Calculated properties

formula & space group & method & result & measured \\
\hline
CdEuGeSe4 & Ama2 & HSE06+D3 & calculated band gap 1.58 eV & band gap = 2.25 eV (orthorhombic) \\
orthorhombic lithium indium disulfide & - & vdW-DF-cx & cell volume per atom 22.7 Å³/atom & volume = 22.43 Å³/atom (diffraction) \\
CdCl2-type CoCl2 & R-3m & rVV10 & lattice parameter a 3.560 Å; unit-cell edge length c 16.969 Å & a = 3.553, c = 17.359 Å (diffraction) \\
barium gadolinium niobate double perovskite & I4/m & HSEsol & lattice parameter a 5.927 Å; unit-cell edge length c 8.481 Å & a = 5.994, c = 8.511 Å (tetragonal) \\
orthorhombic Sb2Se3 & Pnma & GGA-PBEsol & ε_∞ 21.4 & electronic permittivity = 13.7 (along a, 300 K, infrared reflectance) \\
CrO6Sc3 & R-3 & MS2 & cell volume per atom 11.3 Å³/atom & - \\
hexagonal LaBr3 & P63/m & rVV10 & lattice parameter a 8.013 Å; unit-cell edge length c 4.566 Å & a = 7.97, c = 4.51 Å (Y(OH)3 type) \\
cubic trivanadium silicide & - & GGA-PBEsol & cell volume per atom 12.6 Å³/atom & volume = 13.24 Å³/atom (diffraction) \\